With r2SCAN+rVV10, we obtain for Cd4Te3Se [I-42m, #121] an average volume per atom of 33 Å³ per atom.

With r2SCAN, we obtain for the (100) surface of Ca3Ni4Ge4 [Immm] (no spin) a work function φ of 3.7 eV.

Calculations on Ti4GeN2 [Cmcm, #63] with r2SCAN yield a ΔHf of -1.4 eV atom⁻¹.

Calculations on Cd2ZnSe3 [Imm2] with HSE06 yield a computed minimum direct energy gap of 1.67 eV and a computed energy gap including spin-orbit interaction of 1.55 eV. In experiments on Cd2ZnSe3 (alloy, P63mc), the band gap is 1.99 eV (295 K, photoluminescence).

Calculations on Zn3HgTe4(102) [I-42m, #121] with r2SCAN yield an IP of 5.3 eV.

With r2SCAN+rVV10, we obtain for Sn3Pt2Ca2 [Cmcm, #63] a ΔHf of -0.7 eV atom⁻¹.

With r2SCAN+rVV10, we obtain for Mg2SCl2 [P-3m1, #164] an average volume per atom of 20 Å³ per atom.

With HSEsol, we obtain for ReV8Bi7O32 [P1, #1] a computed minimum direct energy gap of 2.06 eV, a crystal density of 6.85 g/cc and an energy relative to competing phases of 68 meV per atom.